Computed values

At the PBEsol level, Y2SiWO8 (I-4) (+1% uniaxial strain along [001]) shows a cell volume per atom of 11.5 Å3/atom.

According to LDA, MoSnS4 (No. 187) (+1.5% axial strain in the [0001] direction) has a cell volume per atom of 19.0 Å3/atom.

According to PET-OMat-S (machine-learned potential), Li2IrReO6 (R3) has a cell volume per atom of 10.2 Å3/atom.

At the PET-OMat-S (machine-learned potential) level, Cd2PF (No. 166) (external pressure of 10 GPa) shows a cell volume per atom of 15.4 Å3/atom.

According to PBE, Ti2PbCaO6 (No. 123) has a cell volume per atom of 12.1 Å3/atom.

According to PET-OMat-S (machine-learned potential), Hf2InKSe6 (No. 38) (external pressure of 6 GPa) has a cell volume per atom of 25.1 Å3/atom.

At the PET-OMAD-S (machine-learned potential) level, Al5InP6 (No. 8) (-1% axial strain in the [010] direction) shows a cell volume per atom of 21.1 Å3/atom.

According to r2SCAN, WNbC2 (No. 25) has a cell volume per atom of 11.0 Å3/atom.

At the rev-vdW-DF2 level, cristobalite-like GeSe2 (I-42d) shows a cell volume per atom of 27.0 Å3/atom.

According to MACE-MPA-0 (machine-learned potential), Pd6Ge2Si (P-6) has a cell volume per atom of 15.2 Å3/atom.

At the PBE level, ZnSiN2 (No. 160) shows a cell volume per atom of 10.8 Å3/atom.

At the PBE level, Zr2LaNaO6 (No. 44) shows a cell volume per atom of 13.8 Å3/atom.

According to PBEsol, ordered Mg0.2Hg0.8S (No. 82) (-3% axial strain in the [110] direction) has a cell volume per atom of 24.7 Å3/atom.

At the PBEsol level, KLaZr2O6 (I-42m) (+1.2% biaxial strain in the (001) plane) shows a cell volume per atom of 13.9 Å3/atom.

At the SevenNet-0 (machine-learned potential) level, cadmoselite (CdSe) shows a cell volume per atom of 30.0 Å3/atom. Measurements on it find a volume of 28.05 Å³/atom (diffraction).

At the PBE level, NbCu (P4/nmm) shows a cell volume per atom of 15.5 Å3/atom.